{"formula": "Ga2AlP2Sb", "sg": "Cm, No. 8", "xc": "PBEsol", "lowest optical-branch frequency at the BZ center (negative for an imaginary mode) [cm^-1]": 69.96}
{"formula": "ordered Ta0.5Nb0.5P", "sg": "P4/mmm, No. 123", "xc": "MACE-MPA-0 (machine-learned potential)", "lowest optical-branch frequency at the BZ center (negative for an imaginary mode) [cm^-1]": -109.1}
{"formula": "Cr3Si-type Mo3Si", "xc": "PBEsol", "lattice constant a [Å]": 4.865, "mass density [g/cc]": 9.110, "avg. NN distance r_NN [Å]": 2.504, "average distance between Si and its 12 nearest neighbours [Å]": 2.720, "expt.": "a = 4.886 Å (diffraction), density = 8.94 g/cm³ (cubic)"}
{"formula": "NbCo2Cu", "sg": "P4/mmm, No. 123", "xc": "PW91", "DOS near E_F (about ±0.2 eV) [states/eV per atom]": 0.647, "avg. Fermi velocity v_F [10⁵ m/s]": 1.756}
{"formula": "L12 VIr3", "xc": "LDA", "V/N [Å^3/atom]": 13.5, "expt.": "volume = 13.85 Å³/atom (diffraction)"}
{"formula": "zinc-blende AlAs", "case": "+0.8% biaxial strain in the (111) plane", "xc": "PBE", "average electron effective mass [m_0]": 0.33, "expt.": "unstrained AlAs (F-43m): electron mass = 0.34 m_e (300 K, density-of-states, per valley)"}
{"formula": "Cs2PbCl6", "sg": "Fm-3m, No. 225", "xc": "PBEsol", "lowest optical-branch frequency at the BZ center (negative for an imaginary mode) [cm^-1]": 43.51}
{"formula": "zinc-blende PbS", "xc": "LDA", "ΔE_f [eV/atom]": -0.32, "expt.": "PbS (Fm-3m): formation enthalpy = -98.6 kJ/mol (298 K)"}